Simulation summary

Task: estimate the r2SCAN+D4 result for Bi3(TeO6)(BO3) [P63].
Answer: average volume per atom 13.9 A^3/atom
Experimentally, it has a volume of 13.97 Å³/atom (293 K, diffraction).

Task: estimate the HSE result for monoclinic CO3Rb2 [#14].
Answer: E_form -1.79 eV atom⁻¹
In experiments on CO3Rb2 (P21/c), the formation enthalpy is -273.22 kcal/mol (298 K).

Task: estimate the G₀W₀@r2SCAN result for Bi2O2Se [I4/mmm] (on the r2SCAN structure).
Answer: calculated direct gap Eg^dir 2.14 eV

Q: What does PBE+D3 give for L21 GaHfPd2?
A: The average volume per atom is 16.1 A^3/atom.

Q: What does r2SCAN+D3 give for zircon O4TbV?
A: The isotropic modulus of rigidity is 53.2 GPa, the isotropic Young's modulus is 142 GPa, the polycrystalline Poisson's ratio ν is 0.338, the C11 is 268 GPa, the C12 is 50.6 GPa and the C13 is 90.6 GPa.
Measurements on O4TbV (I41/amd) find a C11 of 240 GPa and a C12 of 55 GPa.

Task: estimate the r2SCAN+D3 result for roaldite (Fe4N).
Answer: E_form -0.07 eV atom⁻¹
In experiments on Fe4N (Pm-3m), the formation enthalpy is -10.9 kJ/mol (298 K).

Task: estimate the OFR2 result for cubic Cr2Se4Zn [#227].
Answer: average volume per atom 20.2 A^3/atom

Task: estimate the PBE0 result for SnP2S6 [R3].
Answer: cell length a 6.066 angstrom and unit-cell edge length c 22.094 angstrom
Measurements on it find a = 5.999, c = 19.424 Å (layered rhombohedral R3, hexagonal setting).

Q: What does PBE0 give for NaMnF3 [Pnma]?
A: The Mn spin magnetic moment ms is 4.26 Bohr magnetons.

Q: What does r2SCAN+D4 give for tetragonal CoGa3 [#136]?
A: The Co spin magnetic moment ms is 0.00 Bohr magnetons.

Q: What does MS2 give for scacchite (Cl2Mn)?
A: The Mn spin magnetic moment ms is 4.42 Bohr magnetons.

Task: estimate the HLE17 result for monoclinic CdCuO6Se2 [#14] (on the r2SCAN structure).
Answer: calculated band-gap energy 1.57 eV

Task: estimate the AM05 result for NaCl-type IK.
Answer: longitudinal velocity of sound 2.39 km/s, shear sound velocity 1.35 km/s and T_Debye 123 K
Experiment gives it a longitudinal speed of sound of 2.623 km/s, a transverse speed of sound of 1.382 km/s (rock salt, single crystal, 295 K, Hill average of single-crystal constants, ultrasonic pulse) and a Debye temperature of 131 K (NaCl structure, 298 K, from elastic constants).

Task: estimate the vdW-DF3-opt2 result for Al2Mn3O12Si3 garnet.
Answer: calculated direct gap Eg^dir 2.37 eV

Task: estimate the r2SCAN+D3 result for dimorphite (As4S3).
Answer: average volume per atom 26.5 A^3/atom
Experiment gives it a volume of 26.08 Å³/atom (diffraction).

Task: estimate the HSE result for Al5O12Y3 garnet.
Answer: cell length a 11.992 angstrom
Measurements on Al5O12Y3 (Ia-3d) find a = 12.01 Å.

Q: What does PBE0 give for D022 VNi3 [I4/mmm]?
A: The average volume per atom is 10.7 A^3/atom.
When it is measured, the volume is 11.31 Å³/atom (diffraction).

Task: estimate the r2SCAN0 result for antifluorite K2Se [Fm-3m].
Answer: calculated band-gap energy 3.88 eV

Task: estimate the r2SCAN+D4 result for YbAs [Fm-3m] (remark: in its own antiferromagnetic order).
Answer: total magnetic moment per atom 0.00 μB/atom

Q: What does revPBE+D3 give for CuHg(SeO3)2 [P21/c]?
A: The E_form is -0.56 eV atom⁻¹.

Task: estimate the RPBE result for alpha-Bi2Se3 (remark: it relaxed far from the starting structure).
Answer: E_form -0.36 eV atom⁻¹
In the lab, Bi2Se3 (R-3m) shows a formation enthalpy of -33.5 kcal/mol (298 K, high-temperature calorimetry).

Task: estimate the HSE06+D3 result for triclinic CuO4W.
Answer: calculated band-gap energy 3.49 eV
Experimentally, it has a band gap of 2.3 eV (triclinic, wolframite-related, 300 K, optical absorption).

Task: estimate the B3LYP result for zinc-blende GaAs [F-43m].
Answer: E_form -0.46 eV atom⁻¹
As measured, it has a formation enthalpy of -17 kcal/mol (298 K).

Task: estimate the r2SCAN0 result for Ag2MoO4 [Fd-3m].
Answer: optical permittivity ε_opt 3.99

Task: estimate the HSE06, corrected for spin-orbit coupling result for cubic Na2Te [#225].
Answer: calculated direct gap Eg^dir 2.62 eV

Q: What does vdW-DF-cx give for columbite Nb2NiO6 (remark: in its own antiferromagnetic order)?
A: The total magnetic moment per atom is 0.00 μB/atom.

Q: What does HSEsol give for zinc-blende SeZn (remark: of the electrons alone, at long wavelengths)?
A: The refractive index n is 2.48 and the birefringence is 0.000.
As measured, it has a refractive index of 2.61 (at 600 nm).

Q: What does GGA-PBE give for hexagonal La2O3 [#164]?
A: The calculated band-gap energy is 3.83 eV.
In the lab, it shows a band gap of 5.5 eV.

Q: What does r2SCAN+rVV10 give for layered LiO2V [#166]?
A: The cell length a is 2.881 angstrom and the unit-cell edge length c is 14.511 angstrom.
In the lab, it shows a = 2.83, c = 14.87 Å (298 K).

Task: estimate the r2SCAN+rVV10 result for Bi3O4Cl [C2/c].
Answer: average volume per atom 18.5 A^3/atom
In the lab, it shows a volume of 18.66 Å³/atom (293 K, diffraction).

Task: estimate the RPBE result for orthorhombic C2CoLu [#38].
Answer: E_form -0.27 eV atom⁻¹

Q: What does GGA-PBEsol give for A15 Nb3Sn [Pm-3n]?
A: The cell length a is 5.259 angstrom.
Experiment gives it a = 5.289 Å.